KCe$_2$Se$_3$ (P6$_3$/mmc, #194)
functional: r²SCAN+rVV10
principal component of the electric field gradient at the potassium site: -1.44 ×10²¹ V/m²
asymmetry parameter of the electric field gradient at K: 0.00
absolute value of the nuclear quadrupole coupling constant of potassium: 2.10 MHz
highest-frequency K NQR line: 1.05 MHz

Yb$_2$Pb (P6$_3$/mmc, #194)
functional: r²SCAN
L* value: 79
colour parameter a*: -5
b*: -1
chroma (C*$_{ab}$): 5

CoV3O8 (Iba2)
functional: HSE
largest sphere-integrated Co moment magnitude: 2.58 μB
largest sphere-integrated V moment magnitude: 0.73 μB
lab value: CoV3O8 (alpha, orthorhombic Ibam): ordered moment = 3.53 μB (for Co, 5 K, single crystal neutron diffraction)

CrGeAsO (Pmc21)
functional: r²SCAN
d$_{NN}$(Ge–O): 1.89 Å
d$_{NN}$(Cr–O): 2.54 Å
d$_{NN}$(Cr–As): 2.57 Å

K$_2$NaZnF$_6$ (Fm$\bar{3}$m, #225)
functional: r²SCAN
computed band gap E$_g$ of the nonmetallic spin channel: 7.53 eV

lithium ditungstate (Li$_2$W$_2$O$_7$) (P$\bar{1}$, #2)
functional: r²SCAN
stiffness coefficient c$_{11}$: 140 GPa
stiffness coefficient c$_{12}$: 41.1 GPa
stiffness coefficient c$_{13}$: 32.6 GPa
stiffness coefficient c$_{22}$: 111 GPa
stiffness coefficient c$_{23}$: 52.2 GPa
stiffness coefficient c$_{33}$: 85.6 GPa

TaW$_2$ (C2/m, #12)
functional: r²SCAN
computed band-gap energy (incl. SOC): 0.00 eV

ordered ScSb$_{0.2}$As$_{0.8}$ (I4/m, #87)
functional: r²SCAN
average Bader volume of Sc: 11.3 Å^3
average Bader volume of Sb: 34.9 Å^3
average Bader volume of As: 30.9 Å^3

CuAuF$_4$ (P$\bar{1}$, #2)
functional: r²SCAN
conduction-band density-of-states effective mass: 6.8 m_e
effective density of states in the conduction band at 300 K: 4.4e+20 cm⁻³
energy distance to the next-lowest conduction band with the same spin orientation: 0.01 eV
hole mass: 12 m_e
effective hole mass for density of states calculations: 9.8 m_e
hole effective density of states (Nv) at 300 K: 7.7e+20 cm⁻³

Na2FeF5 (C2/c)
functional: r²SCAN+U
computed band gap E$_g$: 3.64 eV

Ca$_3$Y$_3$ScSe$_8$ (R$\bar{3}$m, #166)
functional: r²SCAN+rVV10
volume-specific absorption cross-section σ$_{abs}$/V of a small sphere in H₂O (400–700 nm): 2.3 μm²/μm³
volume-specific absorption cross-section σ$_{abs}$/V of a small sphere in H₂O (700–1350 nm): 20 μm²/μm³

FrYbS$_2$ (R$\bar{3}$m, #166)
functional: r²SCAN+rVV10
average Bader charge of Fr: 0.79 e
average Bader charge of Yb: 1.88 e
average Bader charge of S: -1.34 e

Ta2Cr4C3As3 (C2/c)
functional: r²SCAN
d$_{NN}$(Cr–C): 2.12 Å
d$_{NN}$(Ta–C): 2.15 Å
d$_{NN}$(Cr–As): 2.53 Å

Mg6RhPt2 (P-3m1)
functional: r²SCAN
electronic density of states N(E$_F$) with SO coupling: 0.42 per eV per atom
cohesive energy with SOC: 3.43 eV per atom

C$_{13}$H$_{12}$BF$_2$N$_3$ (P$\bar{1}$, #2)
functional: r²SCAN+rVV10 shifted to the HSE06 gap
refractive index at 589 nm at 55° to the c axis: 1.54
refractive index at 589 nm at 51° to the c axis: 1.94
refractive index for 589 nm light polarised at an angle of 25° to the b-axis: 2.68

Ac$_3$AgCo$_2$O$_9$ (Cc, #9)
functional: r²SCAN+U
electron mass parallel to the a-axis: 1.7 m_e
electron effective mass m$_e$* along the b direction: 2.4 m_e

Sr$_{12}$Ga$_6$Sn (Im$\bar{3}$, #204)
functional: r²SCAN
saturation magnetization: 0.074 T
spin polarization at E$_F$: 55 %

Sc$_3$Ni$_2$Cu$_3$ (P$\bar{6}$2m, #189)
functional: r²SCAN
shear modulus G: 32.7 GPa
elastic modulus (E): 89.0 GPa
Poisson's coefficient ν: 0.36
mass per unit volume: 5.94 g/cc
inverse volume compressibility: 107 GPa
universal anisotropy index A^U: 0.99

ZrPt$_2$Cu$_2$ (C2/m, #12)
functional: r²SCAN
absolute value of the nuclear quadrupole coupling constant of copper: 4.40 MHz
highest-frequency Cu NQR line: 2.42 MHz

Sc$_2$Mn$_3$Rh (P6$_3$/mmc, #194)
functional: r²SCAN
m(Sc): -0.27 μB
m(Rh): 0.14 μB

ScNiRhGe$_3$ (I4/mmm, #139)
functional: r²SCAN
cell volume per atom: 16.2 Å³ per atom

Ba$_5$Ga$_3$ (I4/mcm, #140)
functional: r²SCAN
average Bader volume of Ba: 36.8 Å^3
average Bader volume of Ga: 47.0 Å^3

Nb$_2$V$_3$Rh (P6$_3$/mmc, #194)
functional: r²SCAN
average interband contribution to Im(ε) in the 800–2500 nm range: 53

Ca2Cu4GaSn3 (P-4m2)
functional: r²SCAN
principal component of the electric field gradient at the calcium site: 1.00 ×10²¹ V/m²
asymmetry parameter of the electric field gradient at Ca: 0.26
absolute value of the nuclear quadrupole coupling constant of calcium: 0.988 MHz
highest-frequency Ca NQR line: 0.210 MHz
principal component of the electric field gradient at the gallium site: -4.33 ×10²¹ V/m²
asymmetry parameter of the electric field gradient at Ga: 0.00